DFT results

compound, symmetry, case, functional, volume [Å³ per atom], measured
Y5LiIn4, P4/mmm, -, GGA-PBEsol, 25.2, -
Zr4Co3NiSi4, I-42m, +1.5% biaxial strain in the (001) plane, SevenNet-0 (machine-learned potential), 16.8, -
C16H28CuN2O2, No. 15, "(100) biaxial strain, ε = -2.25%", r2SCAN+D4, 8.5, "unstrained C16H28CuN2O2 (C2/c): volume 9.14 Å³/atom (173 K, diffraction)"
VSnO2, R-3m, -, MACE-MPA-0 (machine-learned potential), 14.1, -
NiAg2Mn2O6, R3, -, GGA-PBEsol, 11.1, -
Ta5W4, No. 139, -, r²SCAN, 17.0, -
MgHfZnCd, Cm, -, PET-OMAD-S (machine-learned potential), 18.7, -
C3F6, No. 2, at p = 1 GPa, DFT-LDA, 10.6, -
Pd4Ag5, Immm, -, HSEsol, 15.7, -
N2OTi2, No. 36, -, SevenNet-l3i5+D3(BJ) (machine-learned potential), 16.3, -
Hg5SSeTe3, No. 160, "(0001) biaxial strain, ε = -1.6%", r²SCAN, 31.9, -
Cu6O8Zn, No. 225, uniaxially strained by -1.5% along [111], GGA-PBEsol, 12.1, -
Ga6InP7, No. 119, "(110) biaxial strain, ε = +1%", HSE, 21.3, -
LiSe2V, No. 160, "(0001) biaxial strain, ε = +1.5%", HSE, 16.9, -
C2CdGaMn4, No. 187, -, GGA-PBEsol, 11.4, -
Pt7Ru2, No. 162, -, MACE-MPA-0 (machine-learned potential), 15.2, -
AlCo2Rh2Ti2Zn, No. 115, -, GGA-PBEsol, 12.8, -
chalcopyrite-type CuN2P, -, "(100) biaxial strain, ε = -0.8%", PET-OMat-S (machine-learned potential), 9.7, -
AgAl3Au2In, No. 38, -, HSEsol, 17.5, -
FePt2Zn, No. 123, "(001) biaxial strain, ε = -1.2%", r²SCAN, 14.0, -
WAg2Ni2, C2/m, -, GGA-PBEsol, 13.9, -
ScZr2NbC4, P-1, -, PET-OMAD-S (machine-learned potential), 12.1, -
Br6K2Ta, No. 225, -, DFT-LDA, 28.0, -
MgScZr, No. 107, -, MACE-MPA-0 (machine-learned potential), 23.1, -